Compound; Symmetry; System; Theory; Remark; Calculated smallest direct gap [eV]; expt.
zinc-blende InP; F-43m; -1.5% biaxial strain in the (001) plane; PBE0@PBE; -; 2.005; unstrained InP (F-43m): band gap 1.3 eV (300 K)
sphalerite zinc monoselenide; -; -; PBE+D3(BJ); -; 1.302; band gap 2.69 eV (bulk, UV-Vis absorption)
wurtzite SiGe; P63mc; -1.6% biaxial strain in the (0001) plane; GW (G0W0@PBE); -; 1.394; -
Ga2AlN3; I-4m2; (001) biaxial strain, ε = -1%; GLLB-SC; -; 4.015; Ga2AlN3 (alloy, P63mc): band gap 4.09 eV (film, photoluminescence peak)
rock-salt potassium fluoride; -; -; GW (G0W0@PBE); -; 9.847; band gap 11.0 eV (NaCl structure, approximate value)
GaBAs2; P-4m2; (001) biaxial strain, ε = +1%; DFT-PBEsol; -; 0.590; -
2H-germanium carbide; -; (0001) biaxial strain, ε = +2%; PBEsol+D3(BJ); -; 2.574; -
chalcopyrite zinc silicon diarsenide; -; -; HSE06@PBE; -; 1.755; smallest direct gap 2.13 eV (300 K, A transition, electroreflectance)
beta-cristobalite SiO2; I-42d; at 2 GPa; HSE06@PBE; -; 7.961; SiO2 (P42/mnm) at ambient pressure: optical gap 8.75 eV (single crystal, 290 K, optical absorption threshold)
ZnTeO4; P2/c; -; DFT-PBEsol; -; 1.005; -
plattnerite (plumbic oxide); -; -; DFT-PBE; doubtful: the gap is so narrow that the bands may be crossed or inverted; 0.090; -
K2S (dipotassium monosulfide); Fm-3m; under 2 GPa; GW (G0W0@PBE); -; 4.722; -
rock-salt lithium chloride; Fm-3m; (001) biaxial strain, ε = +1.2%; HSE06@PBE; -; 7.756; unstrained LiCl (NaCl structure, Fm-3m): band gap 9.4 eV
ordered Ge0.75Si0.25; P-4m2; -; DFT (LDA); -; 0.511; -
2H-stannic sulfide; -; (0001)-plane biaxial strain: +1.6%, cell clamped out of plane; GW (G0W0@PBE); -; 2.103; unstrained SnS2 (CdI2 type, P-3m1): smallest direct gap 2.88 eV (single crystal, forbidden direct transitions, optical absorption)
NaP3; R-3m; -; WC; -; 0.751; -
rock-salt PbSe; Fm-3m; -; GW (G0W0@PBEsol); -; 0.588; smallest direct gap 0.29 eV (rocksalt, 300 K)
zinc-blende ZnS; F-43m; +0.5% uniaxial strain along [111]; HSE06@PBE; -; 3.374; unstrained ZnS (β, zincblende, F-43m): band gap 3.84 eV
Al3Sb2As; I-4m2; -; B3PW91; -; 1.988; -
CuAu-ordered In0.5Ga0.5P; -; (001) biaxial strain, ε = +1.5%; HSE06@PBE; -; 1.686; unstrained In0.5Ga0.5P (alloy, F-43m): band gap 1.98 eV
wurtzite boron monophosphide; -; (0001)-plane biaxial strain: +2%, cell clamped out of plane; DFT-HSE06; -; 3.546; BP (F-43m): smallest direct gap 4.25 eV (film, photo- and electroreflectance)
zinc-blende aluminium arsenide; F-43m; -; HSE06@PBE; -; 2.770; smallest direct gap 3.02 eV (zincblende, 300 K, earlier measurement quoted from literature)
3C-SiC; F-43m; -1.6% uniaxial strain along [110]; GW (G0W0@PBE); -; 5.465; unstrained SiC (cubic, F-43m): smallest direct gap 6.0 eV (300 K)
hexagonal dilithium peroxide; P6_3/mmc; -; DFT-PBEsol; -; 2.124; optical gap 3.0 eV (powder, 295 K, UV/Vis diffuse reflectance)